- rhombohedral K3Bi3SnO8 (R-3m): r2SCAN with spin–orbit coupling r2SCAN gap with SOC 1.36 eV
- Rb2SnCl6 (Fm-3m): r2SCAN with spin–orbit coupling r2SCAN gap with SOC 2.94 eV; vs experimental value: optical gap = 4.42 eV (powder, diffuse reflectance)
- orthorhombic NH4PH2S2 (Cmme): r2SCAN with spin–orbit coupling r2SCAN gap with SOC 3.42 eV
- monoclinic Rb2BaSrBr6 (P21/c): r2SCAN with spin–orbit coupling r2SCAN gap with SOC 5.13 eV
- Rb3K2InCl6 (C2/m): r2SCAN with spin–orbit coupling r2SCAN gap with SOC 3.69 eV
- monoclinic C22H42Cl4N4Pd (C2/m): r2SCAN with spin–orbit coupling r2SCAN gap with SOC 2.15 eV
- tetragonal LaYCu2O2Te2 (P4mm): r2SCAN with spin–orbit coupling r2SCAN gap with SOC 1.31 eV
- Na3NbF8 (C2/c): r2SCAN with spin–orbit coupling r2SCAN gap with SOC 4.71 eV
- cubic Bi5CuS8 (F-43m): r2SCAN with spin–orbit coupling r2SCAN gap with SOC 0.92 eV
- monoclinic Rb3NaAg2Sb2 (Pm): r2SCAN with spin–orbit coupling r2SCAN gap with SOC 1.25 eV
- Cs5IBr4 (I4/mmm): r2SCAN with spin–orbit coupling r2SCAN gap with SOC 4.18 eV
- rhombohedral RbSnSb (R3m): r2SCAN with spin–orbit coupling r2SCAN gap with SOC 0.56 eV
- CaCe(BO3)2 (R-3): r2SCAN with spin–orbit coupling r2SCAN gap with SOC 1.94 eV
- tetragonal LaBiCu2O2Te2 (P4mm): r2SCAN with spin–orbit coupling r2SCAN gap with SOC 0.00 eV
- monoclinic KNa2Ag3Cl6 (C2/m): r2SCAN with spin–orbit coupling r2SCAN gap with SOC 2.94 eV
- cubic CuCo4GaS8 (F-43m): r2SCAN with spin–orbit coupling r2SCAN gap with SOC 0.87 eV